We ran PBEsol on B4CdH16Mn (Cmm2) and found that its cell volume per atom is 9 Å^3/atom.
When cubic calcium zirconate (Pm-3m) is calculated with PBEsol, the cell volume per atom is 14 Å^3/atom. When it is measured, the volume is 12.99 Å³/atom (diffraction).
When BaCaIP (Pmm2) is calculated with PBEsol, the cell volume per atom is 44 Å^3/atom.
We ran PET-OMat-S (machine-learned potential) on Al2In6N7Sb (Cm) and found that its cell volume per atom is 16 Å^3/atom.